Simulation summary

## rock-salt ZnO (space group Fm-3m)
r2SCAN results
K0: 193 GPa
expt.: bulk modulus = 194 GPa (powder, 300 K, high-pressure X-ray diffraction)

## W₂MoS₃Se₃ (space group No. 8)
MACE-MPA-0+D3(BJ) (machine-learned potential) results
K0: 66 GPa

## 3C-germanium carbide
PBE results
K0: 177 GPa

## PbSi3Ge2Sn2 (space group Fmm2)
PET-OMAD-S (machine-learned potential) results
K0: 56 GPa

## TaNb3P3N (space group Pm)
PET-OMat-S (machine-learned potential) results
K0: 207 GPa

## InGaAlP₃ (space group No. 156)
PET-OMAD-S (machine-learned potential) results
K0: 74 GPa

## Sn₂Ge₃ (space group No. 8)
LDA results
K0: 58 GPa

## Sc₃Y₂AlN₆ (space group No. 5)
PET-OMat-S+D3(BJ) (machine-learned potential) results
K0: 172 GPa

## TiTaVMoSi₈ (space group No. 25)
PET-MAD-S 1.6 (machine-learned potential) results
K0: 151 GPa

## NaLiAg₈Cl₁₀ (space group No. 2)
MACE-MPA-0 (machine-learned potential) results
K0: 36 GPa

## Lu₆AlGaO₁₂ (space group No. 148)
PBEsol results
K0: 170 GPa

## Ti₄TaMo₂Al₉ (space group No. 47)
MACE-MPA-0 (machine-learned potential) results
K0: 158 GPa